First-principles data

When hexagonal ordered Ge0.5Sn0.5Se0.5Te0.5 (P-6m2) is calculated with r2SCAN+rVV10, the energy of formation is -0.1 eV/atom.

We ran SevenNet-0+D3(BJ) (machine-learned potential) on BiSbSTe2 (R3m) and found that its energy of formation is -0.3 eV/atom.

We ran LAK on orthorhombic Ta2NbTi2C5 (Imm2) and found that its energy of formation is -0.8 eV/atom.

We ran PET-OMat-S (machine-learned potential) on orthorhombic RuCo (Cmme) and found that its energy of formation is 0.4 eV/atom.

We ran DFT-PBEsol on monoclinic Zn3CuO4 (C2/m) (remark: doubtful: it includes the strain energy of another functional's geometry) and found that its energy of formation is -1.2 eV/atom.

We ran LAK on orthorhombic ordered Sn0.5Si0.25Ge0.25Te2 (Pmmm) (remark: doubtful: it includes the strain energy of another functional's geometry) and found that its energy of formation is 0.3 eV/atom.

When orthorhombic Ta2MnRbO7 (Pmc2_1) is calculated with PBE+U, the energy of formation is -2.8 eV/atom.

When Ni2CuSn (P-6m2) is calculated with DFT-r2SCAN (remark: doubtful: it includes the strain energy of another functional's geometry), the energy of formation is 0.2 eV/atom.

When monoclinic ordered Mg0.5Zn0.5O (Cm) is calculated with DFT (LDA) (remark: doubtful: it includes the strain energy of another functional's geometry), the energy of formation is -2.3 eV/atom.

When orthorhombic Sn3Ni2Pr (Cmcm) is calculated with DFT-PBE, the energy of formation is -0.3 eV/atom.

When Mg6S2SeTe3 (Cm) is calculated with SevenNet-0 (machine-learned potential), the energy of formation is -1.1 eV/atom.

When InGaSb2 (P4/mmm) is calculated with DFT-r2SCAN, the energy of formation is 0.2 eV/atom.

We ran DFT-PBE on monoclinic SnMnN2 (C2/m) (remark: doubtful) and found that its energy of formation is 0.3 eV/atom.

When orthorhombic GeNbCSn (Pmm2) is calculated with DFT-PBEsol, the energy of formation is 0.5 eV/atom.

When Pb2HfNbO6 (I4mm) is calculated with DFT-PBEsol, the energy of formation is -2.3 eV/atom.

We ran MACE-MPA-0 (machine-learned potential) on cubic ZnCo3N (Pm-3m) and found that its energy of formation is -0.1 eV/atom.

We ran SevenNet-l3i5 (machine-learned potential) on MnFe3N (P4/mmm) and found that its energy of formation is -0.1 eV/atom.

When trigonal MoSn3Se4Te4 (P3m1) is calculated with DFT (LDA) (remark: doubtful: it includes the strain energy of another functional's geometry), the energy of formation is -0.1 eV/atom.

We ran DFT-PBEsol on tetragonal BiGaZr2Te2 (P-4m2) and found that its energy of formation is -0.7 eV/atom.

We ran PBE+D3(BJ) on hexagonal ReWS2Se2 (P-6m2) and found that its energy of formation is -0.5 eV/atom.

When NbFeB (P-62m) is calculated with DFT-r2SCAN (remark: doubtful: it includes the strain energy of another functional's geometry), the energy of formation is -0.5 eV/atom.

We ran DFT-PBE on orthorhombic SnSc2O5 (Pnma) (remark: doubtful: it includes the strain energy of another functional's geometry) and found that its energy of formation is -2.7 eV/atom.

When CsCl-type AlCo is calculated with DFT-PBE, the energy of formation is -0.5 eV/atom. As measured, it has a formation enthalpy of -0.56 eV/atom (thermochemical measurement).

When tetragonal PbSnBa2O6 (P4/mmm) is calculated with WC, the energy of formation is -2.0 eV/atom.

We ran PW91 on orthorhombic YNa2Te2F (Cmmm) and found that its energy of formation is -1.7 eV/atom.

When HfTaSi (Pnma) is calculated with MACE-MPA-0 (machine-learned potential), the energy of formation is -0.7 eV/atom.

We ran DFT-PBEsol on trigonal Cr3Hf3C4 (P3m1) and found that its energy of formation is -0.4 eV/atom.

We ran RPBE on PdAu5Sn2 (Pmm2) (remark: doubtful: it includes the strain energy of another functional's geometry) and found that its energy of formation is -0.1 eV/atom.

We ran PBE+D3(BJ) on rhombohedral Hg3Ca2Ge (R-3m) and found that its energy of formation is -0.4 eV/atom.

We ran PET-MAD-S 1.6 (machine-learned potential) on In2GaS3 (Immm) and found that its energy of formation is -0.5 eV/atom.

We ran DFT-PBE on V6Pd7Zn8Al8 (Fm-3m) and found that its energy of formation is -0.3 eV/atom.

When hexagonal Ni2MgCs3F9 (P6_3/mmc) is calculated with PBE+U, the energy of formation is -2.9 eV/atom.